First-principles data

At the revTPSS level, tetragonal PbTiO₃ (P4mm) shows a cell volume per atom of 12 Å³ per atom. In experiments on PbTiO3 (P4mm), the volume is 12.67 Å³/atom (158 K, diffraction).
At the PBE+D3(BJ)-ATM level, In₂GaAlO₆ (P6̄m2) shows a Debye characteristic temperature from elastic data of 537.0 K.